First-principles data

DFT-r2SCAN gives a neutral C interstitial in WCr2PtN [P4/mmm] (40-atom cell, from the pure elements) (remark: doubtful: it includes the strain energy of another functional's geometry) a formation energy of 2.35 eV.
DFT-HSE06 predicts that the (10-10) surface of HfTiGe [P-62m] (6.1 Å film) (remark: doubtful: it includes the strain energy of another functional's geometry) has a surface energy of 2.48 J/m2.
r2SCAN+D3(BJ) predicts that 1T-titanium(IV) telluride has a lattice constant a of 3.780 Å, a lattice constant c of 6.542 Å, a density of 6.216 g/cm³, a mean distance to the nearest neighbour of 2.762 Å and a mean spacing of the layers of 6.542 Å. Measurements on TiTe2 (P-3m1) find a = 3.777, c = 6.498 Å (diffraction structure refinement) and a density of 6.28 g/cm³.
LAK gives Ga2Mg3Bi3 [Fmmm] (remark: doubtful: it includes the strain energy of another functional's geometry) a formation energy of 0.19 eV/atom.
DFT-HSE06 gives La3TiAl2O9 [Cmmm] (remark: doubtful: the run may have ended in a false, metastable or unconverged electronic or spin state) a density of states within about 0.4 eV of the Fermi level of 0.067 states/eV per atom and a spin polarisation near the Fermi level of 82.97 %.
DFT-HSE06 predicts that a neutral native copper interstitial in CsCuSe4 [P212121] (48-atom cell) has a calculated widest gap near the Fermi level of 0.371 eV and a calculated gap between filled and empty levels of 0.000 eV.
DFT-r2SCAN gives a neutral tin-on-gold antisite in Zr6AuSn [Pm-3] (32-atom cell) a density of states within about 0.4 eV of the Fermi level of 0.875 states/eV per atom.
DFT-HSE06 predicts that a neutral interstitial fluorine atom in double perovskite Ca2OsInO6 (40-atom cell) (remark: not the ground state; doubtful) has a calculated widest gap near the Fermi level of 0.756 eV.
PET-MAD-S 1.6 (machine-learned potential) gives the (100) surface of Ag2Al [C2/c] (3.5 Å film) a surface energy of 1.12 J/m2.
DFT-HSE06 gives antimony substituting for silicon (site 5 of 7) in ordered Ge0.0625Si0.9375 [R3] (1 in 30) (remark: doubtful: it includes the strain energy of another functional's geometry) a substitution energy of 0.72 eV.
vdW-DF-cx predicts that ordered TiPdNiIn0.5Al0.5 [P-4m2] has a density of states within about 0.4 eV of the Fermi level of 0.784 states/eV per atom.
DFT-r2SCAN predicts that Ba3LaAg4 [P4/mmm] has a density of states within about 0.2 eV of the Fermi level of 0.932 states/eV per atom.
DFT-PBEsol predicts that the (110) surface of VWFe2 [P4/mmm] (3.9 Å film) (remark: doubtful) has a work function of 4.31 eV.
DFT (LDA) predicts that the (100) surface of K3H2F [Immm] (7.7 Å film) (remark: doubtful: it includes the strain energy of another functional's geometry) has a surface energy of 0.46 J/m2.
AM05 predicts that a neutral V vacancy in SrVNiAs2 [I-4m2] (25-atom cell, from the pure elements) (remark: doubtful: it includes the strain energy of another functional's geometry) has a formation energy of 0.69 eV.
DFT-r2SCAN gives La4PtCu3 [Pmm2] a density of states within about 0.4 eV of the Fermi level of 0.865 states/eV per atom, a shear modulus (Hill average) of 10.76 GPa, a Young's modulus (Hill average) of 30.37 GPa, a Poisson's ratio (Hill average) of 0.411, a longitudinal speed of sound in a polycrystal of 3.030 km/s and a transverse speed of sound in a polycrystal of 1.179 km/s.